{"compound": "cubic Ba2SrWO6", "space_group": "Fm-3m", "method": "PBE0", "calculated direct band gap [eV]": 5.08, "density [g/cm3]": 6.71}
{"compound": "trigonal LiCdI3", "space_group": "P-3m1", "method": "HSE", "calculated direct band gap [eV]": 2.42}
{"compound": "rhombohedral Bi2MgSe4", "space_group": "R-3m", "method": "HSE", "calculated direct band gap [eV]": 1.20}
{"compound": "zavaritskite (BiOF)", "space_group": "P4/nmm", "method": "HSE", "calculated direct band gap [eV]": 4.52, "density [g/cm3]": 9.29, "experiment": "band gap = 3.64 eV, density = 9.21 g/cm³ (zavaritskite, from X-ray cell)"}
{"compound": "K3CuO2", "space_group": "Ibam", "method": "HSE", "calculated direct band gap [eV]": 3.20}
{"compound": "monoclinic rubidium tetrabromoaurate (RbAuBr4)", "space_group": "P2_1/c", "method": "HSE", "calculated direct band gap [eV]": 2.52}
{"compound": "rhombohedral lithium metavanadate (LiVO3)", "space_group": "R3c", "method": "r²SCAN", "calculated direct band gap [eV]": 3.01, "experiment": "LiVO3 (C2/c): band gap = 3.1 eV (powder, 295 K, diffuse reflectance)"}
{"compound": "tetragonal Na6BiH2Br", "space_group": "P4/mmm", "method": "HSE", "calculated direct band gap [eV]": 0.80}
{"compound": "orthorhombic silver nitrite (AgNO2)", "space_group": "Imm2", "method": "HSE", "calculated direct band gap [eV]": 3.37}
{"compound": "orthorhombic Bi2GeO5", "space_group": "Cmc2_1", "method": "HSE", "calculated direct band gap [eV]": 3.85, "experiment": "Bi2GeO5 (orthorhombic, Cmc21): optical gap = 3.35 eV (powder, nanostructure, from absorption edge near 370 nm, nanosheet microflowers, UV-vis diffuse reflectance)"}
{"compound": "tetragonal barium squarate (BaC4O4)", "space_group": "I4/mcm", "method": "PBE0", "calculated direct band gap [eV]": 5.05, "density [g/cm3]": 3.26, "decomposition energy (negative if stable) [meV atom⁻¹]": 320}
{"compound": "orthorhombic Sr3Co2O5Cl2", "space_group": "Fmmm", "method": "r2SCAN+U", "calculated direct band gap [eV]": 1.01}
{"compound": "rhombohedral CdGa4Sb4Se", "space_group": "R3m", "method": "HSE", "calculated direct band gap [eV]": 0.80}
{"compound": "tetragonal bismuth copper oxysulfide (BiCuOS)", "space_group": "P4/nmm", "method": "r2SCANh", "calculated direct band gap [eV]": 1.49, "density [g/cm3]": 8.34, "decomposition energy (negative if stable) [meV atom⁻¹]": -38, "experiment": "band gap = 1.1 eV (tetragonal ZrCuSiAs type, powder, 300 K, UV-Vis diffuse reflectance)"}
{"compound": "orthorhombic K2AuSb", "space_group": "Cmcm", "method": "HSEsol", "calculated direct band gap [eV]": 1.50, "density [g/cm3]": 4.96, "decomposition energy (negative if stable) [meV atom⁻¹]": -40}
{"compound": "orthorhombic CaV2O5", "space_group": "Cmcm", "method": "r²SCAN", "calculated direct band gap [eV]": 1.40}